First-principles data

Compound  Symmetry  Method  Shear modulus G [GPa]  Young's modulus [GPa]  Poisson ratio  Density [g/cm3]  Bulk modulus of elasticity [GPa]  Elastic anisotropy (universal index)  experiment
CaLa2Ni9  R3m  r2SCAN  47.2  125  0.33  7.93  121  0.25  -
CdAl4Sb4S  R3m  r2SCAN+rVV10  28.8  74.1  0.28  4.33  57.1  0.60  -
Y3PdSi3  C2/m, No. 12  r2SCAN  65.7  162  0.23  5.30  101  0.10  -
V2Rh9Pt  P4/mmm, No. 123  r2SCAN  153  387  0.27  12.4  276  0.39  -
V6AlSn  Pm-3, No. 200  r2SCAN  67.2  170  0.27  6.22  121  0.08  -
cubic Mn3B7O13I boracite  -  r2SCAN+U  89.4  226  0.26  4.09  159  0.23  -
BaCaZn10  Pmmm, No. 47  r2SCAN  30.8  79.4  0.29  6.26  62.1  0.60  -
V2Cr2Al  R-3m  r2SCAN  74.5  179  0.20  5.73  99.0  0.05  -
CrPt2Si3  Pmc21  r2SCAN  94.8  244  0.29  10.5  190  0.96  -
Cr2CoIr5  Amm2  r2SCAN  152  379  0.24  17.4  247  0.22  -
LaMg9Al3  C2/m, No. 12  r2SCAN  34.8  84.4  0.21  2.54  49.1  0.10  -
Ba5Sn3  I4/mcm, No. 140  r2SCAN  14.6  36.2  0.23  4.90  22.2  0.36  -
Pr2BC  C2/m, No. 12  r2SCAN+rVV10  22.6  58.8  0.30  5.64  45.1  3.7  -
Y4Ni13C4  Cmmm  r2SCAN  70.2  185  0.32  7.27  170  0.20  -
GaCrSbO6  P42nm, No. 102  r2SCAN+U  97.9  257  0.31  6.07  227  1.4  -
ZnV2O6  Pbcn, No. 60  r2SCAN  61.4  163  0.33  4.84  159  0.76  ZnV2O6 (C2): density 4350 kg/m³; ZnV2O6 (monoclinic ambient phase, C2/m): bulk modulus 129 GPa (300 K, high-pressure synchrotron powder XRD)